First-principles data

Task: estimate the optB88-vdW result for Ruddlesden–Popper Sr3Ti2O7.
Answer: computed energy band gap 1.9 eV
In the lab, it shows a band gap of 3.44 eV (powder, 295 K, diffuse reflectance).

Task: estimate the r2SCAN result for La2ScAlO6 (P4/mmm) (under an applied pressure of 2 GPa).
Answer: hole effective mass m_h* harmonically averaged over directions 0.763 m_e

Task: estimate the EAM (force field) result for CoNi7Al8 (Pmmm).
Answer: volume 11 A^3/atom

Q: What does PBEsol give for HfNbMo2 (P2/m) (remark: doubtful)?
A: The average v_F is 4.371 10⁵ m/s.

Task: estimate the GFN1-xTB (tight binding) result for Co3PdSi8 (Cmmm) (under an applied pressure of 4 GPa).
Answer: volume 14 A^3/atom

Task: estimate the PET-OMat-S (machine-learned potential) result for IrNiSi4 (P4/mmm).
Answer: G_Hill 41.32 GPa, Young's modulus (Voigt–Reuss–Hill average) 114.2 GPa, c11 226.3 GPa, c12 103.2 GPa, c13 144.6 GPa and c33 214.5 GPa

Q: What does rev-vdW-DF2 give for niobium(V) oxychloride (P4_2/mnm)?
A: The CBM effective mass is 1.11 m_e.

Task: estimate the PBE+D3(BJ) result for ordered HfS0.5Se1.5 (P-3m1) (under biaxial strain of +2% in the (0001) plane, other dimensions fixed).
Answer: energy difference ΔE with respect to the unstrained lattice 8.318 meV per atom and average in-plane stress (tensile positive) 2.797 GPa